crystal & space group & case & method & remark & result & experiment \\
\hline
AgAuSc & I4mm & - & GGA-PBEsol & - & formation energy per atom -0.63 eV per atom & - \\
InO$_{2}$STi$_{4}$ & P$\bar{6}$m2 & - & r²SCAN & doubtful: the average over energy may be far from the value at the Fermi level itself, and can even change the other way & near-Fermi-level density of states (DOS, window half-width ≈ 0.2 eV) 0.650 states/eV per atom & - \\
AsNb$_{4}$P$_{3}$ & C2 & - & HSE & - & compression modulus 202 GPa & - \\
B$_{2}$V & R$\bar{3}$m & - & HSE & - & calculated band-gap energy 0.00 eV & B2V (P6/mmm): band gap 0 eV (a metal, no gap) \\
PtS$_{3}$TeZr & P3m1 & +1% biaxial strain in the (0001) plane & r2SCAN+rVV10+SOC & - & energy difference ΔE with respect to the unstrained lattice 2.209 meV atom⁻¹; mean in-plane stress σ$_{∥}$ (positive = tensile) 1.565 GPa & - \\
Li$_{2}$O$_{4}$PTl & I$\bar{4}$2m & -1.5% uniaxial strain along [100] & PET-MAD-S 1.6 (machine-learned potential) & - & energy difference ΔE with respect to the unstrained lattice 0.280 meV atom⁻¹; applied uniaxial stress (σ > 0 for tension) -0.532 GPa & - \\
AlCV$_{2}$ & R$\bar{3}$m & - & SevenNet-0 (machine-learned potential) & - & elastic modulus C$_{44}$ 46.08 GPa; Poisson's ratio (Hill) 0.364; polycrystalline longitudinal elastic wave velocity v$_{l}$ 7.053 km/s; transverse acoustic velocity v$_{T}$ in polycrystalline form 3.262 km/s; Debye temperature Θ$_{D}$ from the average sound velocity 476.0 K & AlCV2 (211 MAX phase, P63/mmc): Poisson's ratio 0.2, transverse speed of sound 4913 m/s, or 4.913 km/s, Debye temperature 658 K (calorimetric); AlCV2 (P63/mmc): longitudinal speed of sound 7.989 km/s (polycrystal, ultrasonic speeds of sound) \\
Al3TaO7 & C2221 & - & EV93 & - & average electron effective mass 1.08 m0 & - \\
Bi$_{2}$O$_{2}$S & Pnnm & at 16 GPa & PET-OMAD-S+D3(BJ) (machine-learned potential) & - & V/N 14.9 A^3/atom & - \\
PdRb$_{2}$SSe & Imm2 & - & TASK & doubtful & hole effective mass (harmonic mean over directions) 1.345 m0 & - \\
L10 IrV & - & - & AM05 & - & formation energy per atom -0.49 eV per atom & - \\
Al$_{2}$GaIn$_{2}$N$_{5}$ & R3m & - & r²SCAN & doubtful & mean high-frequency relative permittivity 5.753; mean long-wavelength refractive index 2.399 & - \\
CoFeP$_{2}$Sr & I$\bar{4}$m2 & - & GGA-PBEsol & - & V/N 15.8 A^3/atom & - \\
CMgN$_{2}$ & R$\bar{3}$m & +0.5% uniaxial strain along [0001] & r²SCAN & - & V/N 10.8 A^3/atom & - \\
BSe & P-3m1 & - & r2SCAN+rVV10 & - & V/N 16.5 A^3/atom & - \\
Be$_{2}$Cd$_{2}$STe$_{3}$ & P$\bar{4}$m2 & - & MS0 & - & hole effective mass (harmonic mean over directions) 0.298 m0 & - \\